Experimentally, MoB (I41/amd) has a volume of 10.23 Å³/atom (diffraction). Within r²SCAN, beta-MoB (space group Cmcm) (spin polarisation off) is found to have a volume of 10 Å³/atom.

Within r²SCAN, ZrBe2C2 (space group P-3m1) is found to have a volume of 9 Å³/atom.

Within r²SCAN, CsInO2 (space group Pbca) is found to have a volume of 21 Å³/atom.

CoVMoN4 (space group P4_122) was studied in r²SCAN, where its volume equals 10 Å³/atom.